DFT results

PBE+D3 predicts that HgTe in P3221 (+2.25% biaxial strain in the (0001) plane) has a theoretical minimum direct band gap of 0.246 eV. In the lab, unstrained HgTe (F-43m) shows a band gap of 0.0 eV (300 K).
PBE gives ordered WTiSe3.5Te0.5 in P3m1, No. 156 a density of electronic states g(E) within roughly 0.4 eV on either side of the Fermi level of 0.374 states/eV per atom.
PBE predicts that NaFeO2 in C2/m has a mean atomic volume of 11 A^3/atom. Experiment gives NaFeO2 (Pna21) a volume of 13.60 Å³/atom (diffraction).
GFN1-xTB (tight binding) predicts that InGa2P3 in Imm2, No. 44 (under an applied pressure of 2 GPa) has a mean atomic volume of 23 A^3/atom.
MACE-MPA-0 (machine-learned potential) predicts that ordered Hf0.5Zr0.5N in P4/mmm, No. 123 has a ΔEf of -1.8 eV atom⁻¹.
r2SCAN gives HfIn in Pm-3m, No. 221 a density of electronic states g(E) within roughly 0.2 eV on either side of the Fermi level of 1.106 states/eV per atom and a mean Fermi speed of 4.194 10⁵ m/s.
r2SCAN gives Sn2Ge3Si3 in Pm (+1.2% biaxial strain in the (001) plane) a maximum first-shell bond length around tin of 2.639 Å and a strain perpendicular to the (001) plane of -0.492 %.
PBEsol predicts that WMoC in Pnc2, No. 30 (+2% [100] uniaxial strain) has a mean atomic volume of 12 A^3/atom.
PBE gives antiperovskite Ca3SnO in Pm-3m, No. 221 an a of 4.842 Å, a crystal density of 3.729 g/cm³ and a mean distance to the closest neighbouring atom of 2.622 Å. Experimentally, it has a = 4.83 Å (cubic antiperovskite).
LDA predicts that cubic cesium lead tribromide has an orientationally averaged effective hole mass (harmonic average) of 0.103 m0. In the lab, CsPbBr3 (Pnma) shows a hole mass of 0.24 m_e (single crystal, angle-resolved photoelectron spectroscopy).
LDA gives ordered Mg0.25Zn0.75O in Cc, No. 9 (-2% biaxial strain parallel to (001)) an effective mass of electrons of 0.23 m0.
PBE gives ordered AlAs0.75Sb0.25 in Cm, No. 8 (+1% biaxial strain parallel to (010)) an effective mass of electrons of 0.10 m0.
r2SCAN+D3(BJ) predicts that TiSSe in P2/m, No. 10 has a crystal density of 4.296 g/cm³, a mean distance to the closest neighbouring atom of 2.459 Å, an a of 5.921 Å, a cell parameter along the b axis of 3.458 Å, a c lattice constant of 6.000 Å and an angle β between the conventional lattice vectors a and c of 90.97 °.
GFN1-xTB (tight binding) predicts that TaW6 in I4/mmm, No. 139 has a compression modulus of 303 GPa.
PET-OMAD-S (machine-learned potential) gives HfTi3Si3Ge in Pm (remark: without LO-TO splitting) a highest phonon wavenumber at q = 0 (without LO–TO splitting) of 439 cm^-1.
LDA predicts that SrSb2O6 in P-31m (on the lattice of CaSb2O6) has a theoretical minimum direct band gap of 3.346 eV.